Within PBEsol, monoclinic RbKPb₂S₃ (#8) is found to have an electron effective mass m* of 0.74 m_e. orthorhombic HfNi₂Si₂ (#69) was studied in LDA, where its volume per atom equals 12.9 Å³ per atom. Ga5N2As2Sb (R3m) (-1% biaxial strain in the (0001) plane) was studied in PBEsol, where its volume per atom equals 18.6 Å³ per atom. RbCd3ZnPAs2 (Pmm2) was studied in r2SCAN, where its electron effective mass m* equals 0.21 m_e. Experiment gives unstrained TiNBr (Pmmn) a volume of 18.26 Å³/atom (diffraction). rhombohedral TiNBr (titanium nitride bromide) (#166) ([112̄0] axis strained uniaxially by -1%) was studied in HSE06+D3(BJ), where its volume per atom equals 15.3 Å³ per atom. tetragonal ScHf₂Rh₃ (#123) was studied in HSE06 (remark: without LO-TO splitting), where its highest Γ-point phonon frequency equals 244 1/cm. Experiment gives InGaO3 (β-Ga2O3 type, C2/m) at ambient pressure a band gap of 3.3 eV (approximate). hexagonal InGaO3 (P63/mmc) (at 3 GPa) was studied in HSE06, where its calculated smallest valence-to-conduction band gap at the same k-point equals 3.667 eV. Within PET-MAD-S 1.6 (machine-learned potential), tetragonal Sc₂P (#129) is found to have an elastic modulus C44 of 71.02 GPa, a polycrystalline Poisson's ratio ν (Hill average) of 0.222, an aggregate compressional wave velocity V_P of 7.170 km/s, a shear sound speed (polycrystalline) of 4.286 km/s and a Debye temperature from elastic constants of 535.7 K.